Calculated properties

Within DFT-PBE, Cu3Sc2AlO6 in C2/m, No. 12 (remark: without LO-TO splitting) is found to have a highest phonon wavenumber at q = 0 (without LO–TO splitting) of 686 cm-1.
Sb2Te3 in R-3m (+2% biaxial strain in the (0001) plane, other dimensions held) was studied in PBE+D3(BJ) (remark: without LO-TO splitting), where its highest phonon wavenumber at q = 0 (without LO–TO splitting) equals 161 cm-1. In the lab, unstrained Sb2Te3 (rhombohedral, R-3m) shows a highest zone-centre phonon of 165 cm⁻¹ (Raman spectroscopy).
Within MACE-MPA-0 (machine-learned potential), delta-titanium dihydride (remark: without LO-TO splitting) is found to have a highest phonon wavenumber at q = 0 (without LO–TO splitting) of 1270 cm-1.
Within DFT-PBE, ZrWSi in P3m1 (remark: without LO-TO splitting) is found to have a highest phonon wavenumber at q = 0 (without LO–TO splitting) of 416 cm-1.
ordered CdS0.75Se0.25 in Pmm2, No. 25 was studied in DFT-r2SCAN (remark: without LO-TO splitting), where its highest phonon wavenumber at q = 0 (without LO–TO splitting) equals 288 cm-1.
Within MACE-MPA-0+D3(BJ) (machine-learned potential), platinum(IV) sulfide in P-3m1, No. 164 ((0001) in-plane biaxial strain of +2%, no out-of-plane cell relaxation) (remark: doubtful: it relaxed to a cell whose proportions differ from the given one's by over 8%; without LO-TO splitting) is found to have a highest phonon wavenumber at q = 0 (without LO–TO splitting) of 313 cm-1. Measurements on PtS2 (P-3m1) find a highest zone-centre phonon of 343 cm⁻¹ (film, Raman).
Zn2SSe in P-4m2 was studied in DFT (LDA) (remark: without LO-TO splitting), where its highest phonon wavenumber at q = 0 (without LO–TO splitting) equals 301 cm-1.
Cu2O in Pn-3m (+3% uniaxial strain along [111]) was studied in rigid-ion Morse (force field) (remark: without LO-TO splitting), where its highest phonon wavenumber at q = 0 (without LO–TO splitting) equals 702 cm-1. Experiment gives unstrained Cu2O (cuprite, Pn-3m) a highest zone-centre phonon of 605 cm⁻¹ (single crystal, infrared reflectance with Kramers-Kronig transformation).